Simulation summary

In1 Pu2 Rh2 (P4/mbm) / r2SCAN meta-GGA / magnetization M: 2.01 Bohr magnetons per atom
Fe1 Ni5 Pd2 (I4/mmm), at 3 GPa / GGA-PBEsol / magnetization M: 0.79 Bohr magnetons per atom
Sr3Ru2O7 (bilayer strontium ruthenate) (I4/mmm), +1% biaxial strain in the (110) plane / HSE06 hybrid DFT / magnetization M: 0.33 Bohr magnetons per atom
Ga1 Ni6 Si1 (P4/mmm) / MS0 / magnetization M: 0.20 Bohr magnetons per atom
Ag2FeSiS4 (Pc), spins up-up-down-down / GAM / magnetization M: 0.00 Bohr magnetons per atom
Fe1 Ge2 Sc2 Zn4 (I4/mmm), on the lattice of Sc2FeAl4Ge2 / GAM / magnetization M: 0.26 Bohr magnetons per atom
Co5Si (Cmmm), on the lattice of Co5Ge / BEEF-vdW / magnetization M: 1.14 Bohr magnetons per atom
W2FePt9 (P4/mmm) / DFT-LDA / magnetization M: 0.24 Bohr magnetons per atom
Co1 Fe2 Ni3 Pt2 (Pmmm), -2.25% uniaxial strain along [100] / GGA-PBEsol / magnetization M: 1.28 Bohr magnetons per atom
URhIn (P-62m) / DFT-LDA / magnetization M: 0.57 Bohr magnetons per atom
PuCd3 (Pm-3m) / TM (remark: not the ground state) / magnetization M: 0.00 Bohr magnetons per atom
Co1 Ni5 Pd1 Pt1 (P4/mmm) / r2SCAN meta-GGA / magnetization M: 0.76 Bohr magnetons per atom
Lu1 Mo1 O4 (C2/c) / GGA-PBEsol / magnetization M: 0.16 Bohr magnetons per atom
bcc Fe (Im-3m) / MVS / magnetization M: 2.63 Bohr magnetons per atom [observed: saturation moment per atom = 2.2 μB (bcc)]
O4 U1 Y1 (P4/mmm), +2.4% biaxial strain in the (001) plane, other dimensions held / r2SCAN meta-GGA / magnetization M: 0.17 Bohr magnetons per atom
Y2MnZrS6 (R3), +1.6% biaxial strain in the (10-10) plane, other dimensions held / r2SCAN meta-GGA / magnetization M: 0.50 Bohr magnetons per atom
B2 Mn5 (C2/c) / HSE12s (remark: doubtful: the result may owe much to the strain of another method's geometry) / magnetization M: 2.31 Bohr magnetons per atom
B3 Ni1 W3 (Cmcm) / GGA-PBE / magnetization M: 0.00 Bohr magnetons per atom
CuV2O6 (copper metavanadate) (P-1), +2% uniaxial strain along [001] / r2SCAN meta-GGA / magnetization M: 0.11 Bohr magnetons per atom
Ba1 Cu1 Fe1 Lu1 O5 (P4mm) / sX-LDA (remark: not the ground state; doubtful: the run may have ended in a false, metastable or unconverged electronic or spin state) / magnetization M: 0.56 Bohr magnetons per atom
C2 Ge1 Mn4 Sc2 Si1 (Amm2), +4.5% shear strain between [100] and [001] / DFT-LDA / magnetization M: 0.56 Bohr magnetons per atom
Sr3LaRuZnO8 (Amm2) / r2SCAN meta-GGA / magnetization M: 0.21 Bohr magnetons per atom
Ba3Tb2O5Cl2 (I4/mmm) / HSEsol / magnetization M: 1.00 Bohr magnetons per atom
Cs1 Ni1 O2 (Cmcm), spins alternating (010) planes / r2SCAN meta-GGA / magnetization M: 0.00 Bohr magnetons per atom
Zr8Ir5RhMn2 (Cm) / GGA-PBEsol / magnetization M: 0.29 Bohr magnetons per atom
Br2 Cu1 Fe1 I2 (P1), +2% biaxial strain in the (010) plane / WC / magnetization M: 0.00 Bohr magnetons per atom
Au2 In1 Ti3 (P4/mmm), at 8 GPa / r²SCAN-L (remark: doubtful) / magnetization M: 0.40 Bohr magnetons per atom
Fe1 Hf2 N1 (P6_3/mmc) / DFT-LDA / magnetization M: 0.12 Bohr magnetons per atom
Co1 Fe6 Ni7 (P4/mmm) / r2SCAN meta-GGA / magnetization M: 1.67 Bohr magnetons per atom
Ga4 Mn1 Ru5 (P4/mmm), on the lattice of MnCo5Ga4 / GGA-PBEsol / magnetization M: 0.20 Bohr magnetons per atom
As2 Co2 La1 (I4/mmm) / GGA-PBEsol / magnetization M: 0.33 Bohr magnetons per atom [observed: saturation moment per atom = 0.2 μB (single crystal, 2 K, magnetization against field)]
Ca1 O6 Pb2 Ru1 (R-3), +4.5% uniaxial strain along [1-100], other dimensions held / r²SCAN+rVV10 / magnetization M: 0.20 Bohr magnetons per atom